Calculated properties

Crystal  Space group  Case  Functional  Remark  Result  experimental value
Ba$_4$As$_3$  #220  -3% uniaxial strain along [001]  PBEsol  -  theoretical density 5.500 g/cc; mean nearest-neighbour distance 3.219 angstrom; distance from barium to the closest atom in its first coordination shell 3.204 angstrom; maximum first-shell bond length around barium 3.812 angstrom; average transverse strain 0.718 %  -
Sn5Ge3C4  P3m1  -  PBEsol  -  theoretical density 6.317 g/cc; mean nearest-neighbour distance 2.135 angstrom; unit-cell edge length a 3.467 angstrom; c-axis length 21.71 angstrom; average nearest-neighbor distance at the 4-coordinate C site 2.070 angstrom  -
TaNb$_2$C$_3$  #139  -  r2SCAN  -  theoretical density 9.935 g/cc; mean nearest-neighbour distance 2.223 angstrom; unit-cell edge length a 3.164 angstrom; c-axis length 13.45 angstrom; average nearest-neighbor distance at the 6-coordinate C site 2.239 angstrom  -
Fe$_2$PtMn$_9$  #123  -  LDA  -  theoretical density 10.65 g/cc; mean nearest-neighbour distance 2.404 angstrom; unit-cell edge length a 3.481 angstrom; c-axis length 10.31 angstrom; average nearest-neighbor distance at the 12-coordinate Mn site 2.452 angstrom  -
CsTlBr$_3$  #225  -  LDA  -  theoretical density 5.332 g/cc; mean nearest-neighbour distance 3.012 angstrom; unit-cell edge length a 11.29 angstrom; average nearest-neighbor distance at the 2-coordinate Br site 2.821 angstrom  -
Ga$_2$NTe  #166  -  PBE  -  theoretical density 6.589 g/cc; mean nearest-neighbour distance 2.484 angstrom; unit-cell edge length a 3.247 angstrom; c-axis length 23.28 angstrom; average nearest-neighbor distance at the 3-coordinate Ga site 2.229 angstrom  -
ordered Li$_{0.5}$Na$_{0.5}$TaO$_3$  #146  -  PBE  -  theoretical density 6.931 g/cc; mean nearest-neighbour distance 2.001 angstrom; unit-cell edge length a 5.398 angstrom; c-axis length 13.89 angstrom; average nearest-neighbor distance at the 3-coordinate Na site 2.321 angstrom  -
Li$_3$TaSe$_2$Te$_2$  #9  -  PBEsol  -  theoretical density 3.956 g/cc; mean nearest-neighbour distance 2.519 angstrom; unit-cell edge length a 15.12 angstrom; cell parameter along the b axis 9.006 angstrom; c-axis length 9.019 angstrom; β (conventional cell) 122.8 degrees  -
Pb$_2$ZrRuO$_6$  #25  -  PBE  -  theoretical density 8.450 g/cc; mean nearest-neighbour distance 2.109 angstrom; unit-cell edge length a 4.104 angstrom; cell parameter along the b axis 5.754 angstrom; c-axis length 5.848 angstrom; average nearest-neighbor distance at the 6-coordinate Ru site 2.020 angstrom  -
ReVS3Se  P3m1, #156  -  PBE+D3(BJ)  -  theoretical density 6.858 g/cc; mean nearest-neighbour distance 2.384 angstrom; unit-cell edge length a 3.147 angstrom; c-axis length 11.64 angstrom; average nearest-neighbor distance at the 6-coordinate Re site 2.462 angstrom  -
Ti$_{12}$In$_2$TlSn  #187  -  PBEsol  -  theoretical density 6.698 g/cc; mean nearest-neighbour distance 2.887 angstrom; unit-cell edge length a 5.840 angstrom; c-axis length 9.462 angstrom; average nearest-neighbor distance at the 12-coordinate Tl site 2.926 angstrom  -
CSi$_{11}$  #25  -  r2SCAN  -  theoretical density 2.437 g/cc; mean nearest-neighbour distance 2.203 angstrom; unit-cell edge length a 3.711 angstrom; cell parameter along the b axis 11.24 angstrom; c-axis length 5.245 angstrom; average nearest-neighbor distance at the 4-coordinate C site 2.031 angstrom  -
KBiPb2O6  I-42m  -  r2SCAN  doubtful  theoretical density 8.562 g/cc; mean nearest-neighbour distance 2.251 angstrom; c-axis length 8.602 angstrom  -
NaAgIBr  #160  -  PBEsol  -  theoretical density 5.160 g/cc; mean nearest-neighbour distance 2.923 angstrom; unit-cell edge length a 4.295 angstrom; c-axis length 20.41 angstrom; average nearest-neighbor distance at the 6-coordinate I site 3.074 angstrom  -
In$_2$AlP$_3$  #164  -  PBEsol  -  theoretical density 5.129 g/cc; mean nearest-neighbour distance 2.636 angstrom; unit-cell edge length a 3.774 angstrom; c-axis length 18.35 angstrom; average nearest-neighbor distance at the 6-coordinate P site 2.664 angstrom  -
ordered CdS$_{0.75}$Se$_{0.25}$  #156  -  PBE  -  theoretical density 4.792 g/cc; mean nearest-neighbour distance 2.584 angstrom; unit-cell edge length a 4.245 angstrom; c-axis length 13.87 angstrom; average nearest-neighbor distance at the 4-coordinate Cd site 2.601 angstrom  -
Ge$_{11}$C$_3$  #8  -  r2SCAN  -  theoretical density 5.621 g/cc; mean nearest-neighbour distance 2.133 angstrom; unit-cell edge length a 12.13 angstrom; cell parameter along the b axis 3.665 angstrom; c-axis length 11.15 angstrom; β (conventional cell) 95.58 degrees  -
NaLaMoO$_5$  #129  -  PBEsol  -  theoretical density 4.453 g/cc; mean nearest-neighbour distance 2.044 angstrom; unit-cell edge length a 5.694 angstrom; c-axis length 7.769 angstrom; average nearest-neighbor distance at the 4-coordinate Na site 2.851 angstrom  -
Hf$_2$CN  #8  -  PBE  -  theoretical density 13.12 g/cc; mean nearest-neighbour distance 2.275 angstrom; unit-cell edge length a 10.77 angstrom; cell parameter along the b axis 3.250 angstrom; c-axis length 9.187 angstrom; β (conventional cell) 115.3 degrees  -
Pd$_2$MnPt$_3$Ni$_2$  #65  -  PBEsol  -  theoretical density 14.86 g/cc; mean nearest-neighbour distance 2.659 angstrom; unit-cell edge length a 7.613 angstrom; cell parameter along the b axis 7.617 angstrom; c-axis length 3.741 angstrom; average nearest-neighbor distance at the 12-coordinate Pd site 2.677 angstrom  -
Au$_3$Cu$_5$In$_8$  #164  -  PBEsol  -  theoretical density 9.684 g/cc; mean nearest-neighbour distance 2.621 angstrom; unit-cell edge length a 4.195 angstrom; c-axis length 20.56 angstrom; average nearest-neighbor distance at the 6-coordinate In site 2.744 angstrom  -
ScTaP2  P3m1  -  PBEsol  -  theoretical density 7.091 g/cc; mean nearest-neighbour distance 2.520 angstrom; unit-cell edge length a 3.583 angstrom; c-axis length 24.25 angstrom  -
ordered In$_{0.5}$Ga$_{0.5}$Sb  #31  -  r2SCAN  -  theoretical density 5.574 g/cc; mean nearest-neighbour distance 2.695 angstrom; unit-cell edge length a 4.484 angstrom; cell parameter along the b axis 8.992 angstrom; c-axis length 6.326 angstrom; average nearest-neighbor distance at the 4-coordinate Sb site 2.749 angstrom  -
ordered MgS$_{0.5}$Te$_{0.5}$  #156  -  PBEsol  -  theoretical density 3.144 g/cc; mean nearest-neighbour distance 2.532 angstrom; unit-cell edge length a 4.278 angstrom; c-axis length 6.939 angstrom; average nearest-neighbor distance at the 4-coordinate Mg site 2.624 angstrom  -
Mg$_3$ScGaO$_6$  #160  -  PBEsol  -  theoretical density 3.721 g/cc; mean nearest-neighbour distance 1.967 angstrom; unit-cell edge length a 3.290 angstrom; c-axis length 40.49 angstrom; average nearest-neighbor distance at the 6-coordinate Sc site 2.152 angstrom  -
Ti$_3$Mo$_3$Si$_5$  #8  -  PBE  -  theoretical density 5.651 g/cc; mean nearest-neighbour distance 2.458 angstrom; unit-cell edge length a 5.054 angstrom; cell parameter along the b axis 9.098 angstrom; c-axis length 7.424 angstrom; β (conventional cell) 100.1 degrees  -
ordered Cd$_{0.5}$Zn$_{0.5}$O  #160  -  r2SCAN  -  theoretical density 6.272 g/cc; mean nearest-neighbour distance 2.036 angstrom; unit-cell edge length a 3.362 angstrom; c-axis length 34.04 angstrom; average nearest-neighbor distance at the 4-coordinate Cd site 2.166 angstrom  -
GaSc7N8  Pmm2  -  PBEsol  -  theoretical density 3.712 g/cc; mean nearest-neighbour distance 2.062 angstrom; unit-cell edge length a 3.397 angstrom; cell parameter along the b axis 6.812 angstrom; c-axis length 9.597 angstrom; average nearest-neighbor distance at the 4-coordinate Sc site 2.093 angstrom  -
KYZn$_6$P$_5$  #107  -  PBE  -  theoretical density 4.430 g/cc; mean nearest-neighbour distance 2.571 angstrom; unit-cell edge length a 3.913 angstrom; c-axis length 33.06 angstrom; average nearest-neighbor distance at the 20-coordinate K site 3.764 angstrom  -
ordered SrZr$_{0.5}$Ti$_{0.5}$O$_3$  #38  -  PBE  -  theoretical density 5.098 g/cc; mean nearest-neighbour distance 2.134 angstrom; unit-cell edge length a 4.069 angstrom; cell parameter along the b axis 8.083 angstrom; c-axis length 8.127 angstrom; minimum Ti–neighbor distance d$_{min}$ 1.897 angstrom  -
Cs$_3$NbO$_8$  #121  -  PBE  -  theoretical density 4.266 g/cc; mean nearest-neighbour distance 1.932 angstrom; unit-cell edge length a 7.516 angstrom; c-axis length 8.538 angstrom; mean first-shell distance ⟨R⟩ for the Cs site 3.279 angstrom  a = 7.395 Å (powder X-ray diffraction)
Al$_2$Se$_2$Te  #160  -  rev-vdW-DF2  -  theoretical density 4.796 g/cc; mean nearest-neighbour distance 2.615 angstrom; unit-cell edge length a 3.772 angstrom; c-axis length 28.62 angstrom; average nearest-neighbor distance at the 6-coordinate Al site 2.682 angstrom  -